Simulation summary

When Ba3MoO6 in C2/m (+1.5% biaxial strain in the (001) plane) is calculated with AM05, the volume is 17 Å³ per atom. When AuPdZn in Cm is calculated with DFT (PBEsol), the density of states within about 0.2 eV of the Fermi level is 0.221 states/eV per atom, the shear modulus (Hill average) is 49.01 GPa, the Young's modulus (Hill average) is 133.9 GPa, the Poisson's ratio (Hill average) is 0.366, the longitudinal speed of sound in a polycrystal is 4.127 km/s and the transverse speed of sound in a polycrystal is 1.895 km/s. We ran DFT (PBEsol) on AuCaSb in P6_3mc and found that its lattice constant a is 4.649 Å, its lattice constant c is 7.611 Å, its density is 8.363 g/cm³ and its mean distance to the nearest neighbour is 2.864 Å. When CdO in Fm-3m is calculated with HISS (remark: without LO-TO splitting), the highest zone-center phonon is 259 cm⁻¹. When CdO (Fm-3m) is measured, the highest zone-centre phonon is 262 cm⁻¹ (rocksalt, infrared measurements).